Pt2SnZrSe8 (C2/m, #12)
functional: HSE06
calculated band gap: 1.10 eV

Ruddlesden-Popper ZrBa2O4, uniaxial [001] strain of +3%
functional: HSE06
calculated band gap: 4.77 eV

PtLaGe2 (Cmcm, #63), uniaxial strain ∥ [010]: +3.6%, transverse dimensions constant
functional: GGA-PBEsol
calculated band gap: 0.00 eV

ZrHf4S6Se4 (P3m1, #156), at 2 GPa
functional: r²SCAN
calculated band gap: 0.75 eV

Ti4SrBa5O14 (Amm2, #38), uniaxial [001] strain of -0.5%
functional: r²SCAN
calculated band gap: 2.31 eV

RbCoO6Br (P312)
functional: PBEsol+DMFT
calculated band gap: 0.00 eV

Ti2Si2WC5 (P3m1)
functional: vdW-DF3-opt1
calculated band gap: 0.00 eV

SnIrHf (F-43m, #216)
functional: r²SCAN
calculated band gap: 0.00 eV

Bi2AsSe2 (C2/m, #12), at 8 GPa
functional: r2SCAN+D4
calculated band gap: 0.00 eV

N3Br (Cmc21, #36), at 4 GPa
functional: HSE06+D3
calculated band gap: 2.97 eV

zircon-type VScO4 (I41/amd, #141), (110) in-plane biaxial strain of +3%
functional: HSE06
calculated band gap: 4.11 eV
observed: unstrained VScO4 (I41/amd): optical gap 3.49 eV (77 K, lowest band of the luminescence excitation spectrum)

Bi5Ta3In (P6/mmm, #191)
functional: LDA
calculated band gap: 0.00 eV

Heusler Co2MnGa (Fm-3m)
functional: LAK
calculated band gap: 0.00 eV
observed: band gap 0 eV (L2_1 full Heusler, metallic, no gap)

LaCaSrBaTe4 (P2/m, #10)
functional: rSCAN
calculated band gap: 0.00 eV

Mg5BeNiS8 (Immm)
functional: HSE06
calculated band gap: 1.09 eV

ζ-Nb2O5
functional: LMBJ
calculated band gap: 3.38 eV
observed: Nb2O5 (phase not stated): band gap 3.4 eV (approximate)